Simulation summary

formula & symmetry & system & theory & remark & result & observed \\
\hline
NbS & P6̄m2 & - & DFT (PBEsol) & - & lattice constant a 3.266 Å; lattice constant c 3.285 Å & a = 3.35, c = 3.2 Å (diffraction) \\
wurtzite Al0.75Sc0.25N with Mg on 8.33% of the cation sites and Si on 8.33% of the cation sites & - & stress-free, one quasi-random Al28Sc12Si4Mg4N48 cell & DFT (LDA) & not checked against measurements & lattice constant a 3.212 Å; lattice constant c 4.929 Å & - \\
polar Pca2₁ Hf₀.₅Zr₀.₅O₂ containing Ca on 6.25% of cation sites together with compensating O-site vacancies on 3.12% of O sites & - & (111) film at -2% biaxial strain, one quasi-random Hf15Zr15Ca2O62 cell & DFT (PBEsol) & not checked against measurements & lattice constant a 5.203 Å; lattice constant b 5.008 Å; lattice constant c 5.073 Å & - \\
rutile-phase TiO₂ with 1 substitutional Sn on the Ti sublattice per 8-formula-unit supercell & - & (110) film clamped to the lattice of SnO2, space group Cm, the ideal rutile cell's axes a ≤ b & DFT (PBEsol) & not checked against measurements & lattice constant a 4.615 Å; lattice constant b 4.615 Å; lattice constant c 3.211 Å; volume per formula unit 34.11 Å³; largest deviation of a cell angle from 90° 4.2 degrees & - \\
Au₂Na & Fd3̄m & - & DFT (r2SCAN) & - & lattice constant a 7.849 Å & a = 7.79 Å (C15 (Cu2Mg type)) \\
wurtzite-type GaN with yttrium substituted on 16.7% of the cation sites & - & (0001) film at +3% biaxial strain, one quasi-random Ga40Y8N48 cell & DFT (PBEsol) & not checked against measurements & lattice constant a 3.386 Å; lattice constant c 5.123 Å & - \\
polar o-ZrO₂ co-doped on the cation sublattice with La (6.25%) and Ta (6.25%) & - & (001) film at +2% biaxial strain, one quasi-random Zr28La2Ta2O64 cell & DFT (r2SCAN) & not checked against measurements & lattice constant a 5.415 Å; lattice constant b 5.210 Å; lattice constant c 5.082 Å & - \\
polar o-ZrO₂ co-doped with cation-site Nb (3.12%) and anion-site N (1.56%) & - & stress-free, one quasi-random Zr31NbO63N cell & DFT (LDA) & not checked against measurements & lattice constant a 5.211 Å; lattice constant b 5.011 Å; lattice constant c 5.029 Å & - \\
L10 CuAu & P4/mmm & - & RPBE & the lattice has imaginary phonons at 295 K in one or more functionals & lattice constant a 2.9069 Å; lattice constant c 3.6649 Å & a = 2.8, c = 3.67 Å (diffraction) \\
Ruddlesden-Popper Sr3Ti2O7 with 1 K for Sr and 1 Ta for Ti in 2 formula units & - & lowest arrangement found, stress-free, space group Amm2, the ideal Ruddlesden-Popper cell's axes a ≤ b & DFT (PBEsol) & not checked against measurements; its symmetry isn't settled & lattice constant a 3.913 Å; lattice constant b 3.913 Å; lattice constant c 20.460 Å; volume per formula unit 156.64 Å³; mean bond angle at the anions that join octahedra 176.4 degrees & - \\
perovskite-phase CaZrO₃ & - & (110) film at +2% biaxial strain, space group Pnma, pseudocubic axes a ≤ b & r²SCAN+rVV10 & not checked against measurements & lattice constant a 3.991 Å; lattice constant b 3.991 Å; lattice constant c 4.079 Å; volume per formula unit 64.91 Å³; mean bond angle at the anions that join octahedra 145.3 degrees; largest deviation of a cell angle from 90° 2.6 degrees & - \\
Ca and Zr co-doped wurtzite GaN (8.33% and 8.33% of cation sites, respectively) & - & (0001) film at -2% biaxial strain, one quasi-random Ga40Ca4Zr4N48 cell & DFT (PBEsol) & not checked against measurements & lattice constant a 3.204 Å; lattice constant c 5.310 Å & - \\
polar Pca2₁ ZrO₂ containing Ga on 6.25% of cation sites together with compensating O-site vacancies on 1.56% of O sites & - & (111) film at 0% biaxial strain, one quasi-random Zr30Ga2O63 cell & DFT (LDA) & not checked against measurements & lattice constant a 5.199 Å; lattice constant b 5.007 Å; lattice constant c 5.020 Å & - \\
NaCl-type AlN with Cr substituting 8.33% of the cations & - & stress-free, one quasi-random Al44Cr4N48 cell & DFT (r2SCAN) & not checked against measurements; an electronic state is unsure & lattice constant a 4.051 Å & - \\
Zn and Ti co-doped wurtzite Al₀.₆₇Sc₀.₃₃N (2.08% and 2.08% of cation sites, respectively) & - & stress-free, one quasi-random Al30Sc16TiZnN48 cell & DFT (r2SCAN) & not checked against measurements & lattice constant a 3.273 Å; lattice constant c 5.010 Å & - \\
polar o-Hf₀.₅Zr₀.₅O₂ co-doped on the cation sublattice with Sc (12.5%) and Nb (12.5%) & - & stress-free, one quasi-random Hf12Zr12Sc4Nb4O64 cell & hybrid DFT (HSE06) & not checked against measurements & lattice constant a 5.244 Å; lattice constant b 5.015 Å; lattice constant c 5.051 Å & - \\
perovskite-phase CaTiO₃ & - & (111) film at -2% biaxial strain, space group P21/c, pseudocubic axes a ≤ b ≤ c & DFT (LDA) & not checked against measurements & lattice constant a 3.715 Å; lattice constant b 3.754 Å; lattice constant c 3.754 Å; volume per formula unit 52.29 Å³; mean bond angle at the anions that join octahedra 152.3 degrees; largest deviation of a cell angle from 90° 1.9 degrees & - \\
Nd/F co-substituted anatase TiO₂ with 1 Nd on the Ti sublattice and 1 F on the O sublattice per 8 f.u. & - & lowest arrangement found, stress-free, space group Cm, the ideal anatase cell's axes a ≤ b & r²SCAN+rVV10 & not checked against measurements; its symmetry isn't settled & lattice constant a 3.769 Å; lattice constant b 3.784 Å; lattice constant c 10.283 Å; volume per formula unit 36.65 Å³; largest deviation of a cell angle from 90° 1.6 degrees & - \\
Sc-substituted wurtzite AlN (25% of all cation sites) with substitution limited to every second c-plane cation layer & - & stress-free, Al36Sc12N48 cell & hybrid DFT (HSE06) & - & lattice constant a 3.215 Å; lattice constant c 5.041 Å & - \\
wurtzite-type AlN with lutetium substituted on 16.7% of the cation sites & - & (0001) film at +3% biaxial strain, one quasi-random Al40Lu8N48 cell & DFT (PBEsol) & not checked against measurements & lattice constant a 3.311 Å; lattice constant c 4.901 Å & - \\
wurtzite AlN with Be on 12.5% of the cation sites and Sn on 12.5% of the cation sites & - & stress-free, one quasi-random Al36Be6Sn6N48 cell & r²SCAN+rVV10 & not checked against measurements & lattice constant a 3.125 Å; lattice constant c 5.004 Å & - \\
sphalerite-structure Ga₀.₇₅Sc₀.₂₅N:Al (33.3 at.% of cations) & - & stress-free, one quasi-random Ga20Al16Sc12N48 cell & DFT (r2SCAN) & - & lattice constant a 4.549 Å & - \\
CsCl-type RhMg & - & - & RPBE & - & lattice constant a 3.1528 Å & a = 3.099 Å (CsCl type, 298 K) \\
wurtzite-type GaN with indium substituted on 8.33% of the cation sites & - & (0001) film at -3% biaxial strain, one quasi-random Ga44In4N48 cell & DFT (r2SCAN) & not checked against measurements & lattice constant a 3.118 Å; lattice constant c 5.309 Å & - \\
polar Pca2₁ ZrO₂ containing Co on 3.12% of cation sites together with compensating O-site vacancies on 1.56% of O sites & - & stress-free, one quasi-random Zr31CoO63 cell & DFT (PBEsol) & not checked against measurements & lattice constant a 5.249 Å; lattice constant b 5.047 Å; lattice constant c 5.079 Å & - \\
Mg+Nb co-substituted GaN in the zinc blende structure (cation site fractions: Mg 4.17%, Nb 2.08%) & - & stress-free, one quasi-random Ga45Mg2NbN48 cell & DFT (LDA) & not checked against measurements & lattice constant a 4.473 Å & - \\
wurtzite-type Al₀.₆₇Sc₀.₃₃N with lutetium substituted on 2.08% of the cation sites & - & stress-free, one quasi-random Al31Sc16LuN48 cell & hybrid DFT (HSE06) & not checked against measurements & lattice constant a 3.277 Å; lattice constant c 5.000 Å & - \\
polar Pca2₁ ZrO₂ containing Ca on 3.12% of cation sites together with compensating O-site vacancies on 1.56% of O sites & - & (001) film at -3% biaxial strain, one quasi-random Zr31CaO63 cell & DFT (PBEsol) & not checked against measurements & lattice constant a 5.101 Å; lattice constant b 4.903 Å; lattice constant c 5.201 Å & - \\
h-BN-like ZnO constrained to flat layers with 50% cation-site Mg forming continuous columns along [0001] & - & stress-free, Zn24Mg24O48 cell & DFT (LDA) & not checked against measurements & lattice constant a 3.427 Å; lattice constant c 4.233 Å & - \\
perovskite SrTiO₃ supercell of 4 formula units with 1 Ti replaced by Ca and 1 O removed & - & lowest arrangement found, stress-free, space group Cm, pseudocubic axes a ≤ b ≤ c & DFT (LDA) & not checked against measurements; the perovskite cell is partly reconstructed & lattice constant a 3.851 Å; lattice constant b 3.862 Å; lattice constant c 4.117 Å; volume per formula unit 61.20 Å³; mean bond angle at the anions that join octahedra 160.2 degrees; largest deviation of a cell angle from 90° 1.8 degrees & - \\
Mg and Hf co-doped wurtzite AlN (8.33% and 8.33% of cation sites, respectively) & - & stress-free, one quasi-random Al40Mg4Hf4N48 cell & DFT (r2SCAN) & not checked against measurements & lattice constant a 3.175 Å; lattice constant c 5.008 Å & - \\
polar orthorhombic (Pca2_1) Hf₀.₅Zr₀.₅O₂, Gd on 6.25% of cation sites, Ti on 3.12% of cation sites, compensating O vacancies on 1.56% of O sites & - & stress-free, one quasi-random Zr15Hf14Gd2TiO63 cell & DFT (LDA) & not checked against measurements & lattice constant a 5.196 Å; lattice constant b 5.024 Å; lattice constant c 5.044 Å & - \\